DFT results

compound & space group & system & experimental value & theory & remark & result \\
\hline
rhombohedral ScCuO$_2$ & - & (11$\bar{2}$0) in-plane biaxial strain of +4.5% & unstrained ScCuO2 (3-layer polytype, R-3m): optical gap 3.88 eV (powder, UV-vis absorption spectra) & DD-PBE0 & - & calculated lowest direct band-gap energy E$_{dir}$ 3.712 eV \\
BeTe & F$\bar{4}$3m, no. 216 & +1.6% biaxial strain in (111), no Poisson relaxation & - & LDA+SOC & - & m$_e$* 0.36 m0 \\
BaCdBiF & P4/nmm, no. 129 & - & - & PET-MAD-S 1.6 (machine-learned potential) & without LO-TO splitting & top zone-centre optical mode 213 1/cm \\
Au3AsS3Te & R3m & on the lattice of Ag3AsS3Te & - & TASK & - & DOS within ~0.2 eV of E$_F$ 0.164 states/eV per atom \\
CuZn & Pmmn & - & CuZn (Pm-3m): bulk modulus 116 GPa & HSE06 & doubtful: it relaxed to a cell whose proportions differ from the given one's by over 8% & compression modulus 106 GPa \\
CuCo$_2$Ni & I$\bar{4}$m2, no. 119 & - & - & HSE12 & - & magnetic moment per atom 1.2 μ_B/atom \\
CdHg$_3$S$_2$Te$_2$ & R3m, no. 160 & [1$\bar{1}$00] axis strained uniaxially by -1% & - & MACE-MPA-0 (machine-learned potential) & - & strain energy E$_s$ 0.375 meV/atom; longitudinal stress in uniaxial tension (+) or compression (−) -0.369 GPa \\
LiH$_3$NBr & P2$_1$, no. 4 & in the unit cell of LiH$_3$NI & - & HSE06+D3 & - & average nearest-neighbor distance 1.457 angstrom; mean distance d$_{avg}$ of the 7 nearest atoms from the Br site 2.990 angstrom \\
Zr3O & R-3c & +2.25% uniaxial strain along [11-20] & unstrained Zr3O (R-3c): volume 17.83 Å³/atom (diffraction) & LDA & - & average volume per atom 17 Å³ per atom \\
TiCuAl & Imma, no. 74 & - & - & MACE-MPA-0 (machine-learned potential) & - & formation enthalpy -0.3 eV/atom \\
BaGe3O4 & P-62c & - & - & MACE-MPA-0 (machine-learned potential) & - & compression modulus 28 GPa \\
SrMnWO6 & P312 & - & - & TM & - & largest on-site spin moment 2.725 μ_B \\
LuTaSe4 & P2/c & +3.6% shear strain between [001] and [010] & - & r²SCAN & - & average nearest-neighbor distance 2.557 angstrom; minimum first-shell coordination distance d$_{min}$ of Ta 2.420 angstrom; d$_{max}$ from Ta to its first coordination shell 2.667 angstrom \\
C$_{14}$H$_4$S$_{12}$ & P$\bar{1}$, no. 2 & (001) in-plane biaxial strain of -1% & - & rVV10 & - & calculated lowest direct band-gap energy E$_{dir}$ 0.959 eV \\
Zr9Pd11 & I4/m & at 4 GPa & - & r²SCAN & - & average volume per atom 18 Å³ per atom \\
Hf$_2$CSe & P6$_3$/mmc, no. 194 & (0001) in-plane biaxial strain of +2.4% & - & HSE03 & - & calculated VBM–CBM gap 0.0 eV \\
CrTe$_3$ & P2$_1$/m, no. 11 & - & - & rev-vdW-DF2 & - & mean distance d$_{avg}$ of the 8 nearest atoms from the Cr site 2.847 angstrom \\
Ag$_3$SO$_3$F$_3$ & R3, no. 146 & - & - & evGW0@r²SCAN & - & calculated VBM–CBM gap 2.6 eV \\
MoWGe$_2$Si$_2$ & C2/m, no. 12 & under 2.5 GPa & - & PBEsol+DMFT & - & largest persistent d-electron local moment in the paramagnet 0.017 μ_B; max. instantaneous d moment 1.687 μ_B; quasiparticle mass renormalization 1.034 \\
FePtNi$_4$ & C2/m, no. 12 & - & - & MACE-MPA-0 (machine-learned potential) & without LO-TO splitting & top zone-centre optical mode 241 1/cm \\
SnO & P6$_3$mc, no. 186 & in the unit cell of PbO & - & rev-vdW-DF2 & - & C$_{11}$ 32.85 GPa; C$_{12}$ 38.47 GPa; C$_{13}$ 1.64 GPa; C$_{33}$ 13.77 GPa; C$_{44}$ 9.00 GPa \\
CuAuAgIn & F$\bar{4}$3m, no. 216 & - & - & r²SCAN & - & formation enthalpy 0.0 eV/atom \\
SiC & P-3m1 & - & SiC (3-layer polytype, F-43m): highest zone-centre phonon 795 cm⁻¹ (Raman) & GFN1-xTB (tight binding) & without LO-TO splitting & top zone-centre optical mode 847 1/cm \\
RbKCu$_4$Cl$_4$I$_2$ & Pm, no. 6 & (100) in-plane biaxial strain of +4.5% & - & HSE06 & - & calculated lowest direct band-gap energy E$_{dir}$ 3.419 eV; strain energy E$_s$ 2.903 meV/atom; mean in-plane stress (negative in compression) 0.373 GPa \\
BiSF & P4/nmm, no. 129 & - & - & LDA & - & C$_{33}$ 180.6 GPa; C$_{44}$ 0.92 GPa; ν$_H$ 0.422 \\
Cd2SnO3 & P-3m1 & - & - & GGA-PBEsol & - & formation enthalpy -1.0 eV/atom \\
USr$_2$P$_2$O$_{10}$ & C2/m & - & - & GGA-PBEsol & without LO-TO splitting & top zone-centre optical mode 1129 1/cm \\
SrAlB$_2$O$_6$ & R$\bar{3}$, no. 148 & under 4 GPa & - & LDA & - & calculated VBM–CBM gap 0.0 eV \\
WSeTe & P$\bar{1}$, no. 2 & C2/m ordering & - & LDA & - & DOS within ~0.4 eV of E$_F$ 0.286 states/eV per atom \\
TaCoNi2 & Amm2 & - & - & r²SCAN & - & reflectance R at λ = 589 nm 60.26 %; Im(ñ) at 589 nm 3.844; 193 nm refractive index 1.234 \\
chalcopyrite CdSnAs$_2$ & - & - & band gap 0.26 eV (chalcopyrite, 0 K) & mTASK & - & calculated VBM–CBM gap 0.4 eV \\
YAgAl & Imm2 & - & - & PET-OMat-S (machine-learned potential) & - & modulus of rigidity (Hill average) 38.36 GPa; Hill-averaged Young's modulus 97.86 GPa; ν$_H$ 0.276; longitudinal wave velocity of the polycrystalline aggregate 4.663 km s⁻¹; transverse elastic wave velocity in the polycrystal 2.596 km s⁻¹; Debye temperature from elastic wave velocities 308.3 K \\